Simulation summary

When LuGa$_2$AlO$_6$ (space group #146) is calculated with LAK (remark: doubtful: it includes the strain energy of another functional's geometry), the formation energy from the elements is -2.9 eV atom⁻¹.
When IrCo$_2$CuAl$_2$ (space group #115) is calculated with PBEsol (remark: not the ground state), the total magnetic moment per atom is 0.4 Bohr magnetons per atom.
We ran PBEsol on Sr2SnZrO6 (space group I4/m) and found that its m$_e$* is 0.51 mₑ.
We ran PBE on Li$_2$NbBiO$_6$ (space group #146) (uniaxially strained by +2% along [0001]) and found that its cell volume per atom is 13 A^3/atom.
When Sb$_2$WSe$_6$ (space group #41) is calculated with PBEsol, the crystallographic density D$_x$ is 6.311 g/cm³, the mean distance to the closest neighbouring atom is 2.484 Å, the unit-cell parameter a is 7.257 Å, the cell parameter along the b axis is 18.93 Å, the cell parameter along the c axis is 6.905 Å and the mean first-shell distance at the Se site is 2.629 Å.
We ran r2SCAN on Cu2FeTiSe4 (space group I-42m) and found that its cell volume per atom is 22 A^3/atom.
When Mg5HgS3Te3 (space group P3m1) is calculated with PET-MAD-S 1.6 (machine-learned potential), the formation energy from the elements is -1.1 eV atom⁻¹.
In experiments on ScP (Fm-3m) at ambient pressure, the density is 3.364 g/cm³ (X-ray). In experiments on ScP (NaCl type, Fm-3m) at ambient pressure, a = 5.313 Å (powder). When rock-salt ScP (space group Fm-3m) (at 16 GPa) is calculated with PBEsol, the unit-cell parameter a is 5.042 Å, the crystallographic density D$_x$ is 3.934 g/cm³, the mean distance to the closest neighbouring atom is 2.521 Å, the distance from phosphorus to the closest atom in its first coordination shell is 2.521 Å, the longest center-to-vertex distance in the P coordination polyhedron is 2.521 Å and the relative volume variation is -11.45 %.
Measurements on unstrained ScCuO2 (3-layer polytype, R-3m) find an optical gap of 3.88 eV (powder, UV-vis absorption spectra). When delafossite ScCuO$_2$ (space group #166) (under +0.75% shear between [11$\bar{2}$0] and [1$\bar{1}$00]) is calculated with PBEsol, the computed minimum direct energy gap is 2.207 eV.
We ran PBEsol on ZrTi$_3$Si$_3$Ge (space group #6) (biaxially strained by +1.2% in the (001) plane) and found that its DOS within ~0.2 eV of E$_F$ is 0.372 states/eV per atom, its E$_{strain}$ is 3.503 meV atom⁻¹ and its mean in-plane stress σ$_∥$ (positive = tensile) is 3.115 GPa.
We ran PET-OMat-S (machine-learned potential) on SiO$_2$ (space group #33) (uniaxially strained by +2.4% along [010]) and found that its E$_{strain}$ is 1.582 meV atom⁻¹ and its uniaxial tensile stress (negative in compression) is 1.369 GPa.
We ran LDA on Nb2Zr2N3 (space group I4/mmm) (+2.4% uniaxial strain along [110]) and found that its DOS within ~0.2 eV of E$_F$ is 0.474 states/eV per atom.
Experiment gives HfTiO4 (orthorhombic, Pbcn) an optical gap of 3.42 eV (film, as deposited, indirect allowed transition, XPS Hf:Ti 0.48:0.52, optical absorption). When HfTiO$_4$ (space group #13) (biaxially strained by +1.6% in the (001) plane) is calculated with WC, the computed energy gap is 3.1 eV.
We ran PBE0 on Ga4P2AsSb (space group P-42m) (on the lattice of In4P2AsSb) (remark: doubtful: the run may have ended in a false, metastable or unconverged electronic or spin state) and found that its computed energy gap is 0.0 eV.
We ran GW (G0W0@PBE) on Cs$_3$BrI$_2$ (space group #139) (biaxially strained by -2.25% in the (001) plane) and found that its computed minimum direct energy gap is 6.166 eV.
We ran PBE on In$_2$B$_5$AlN$_8$ (space group #156) (biaxially strained by -1% in the (0001) plane) and found that its cell volume per atom is 9 A^3/atom.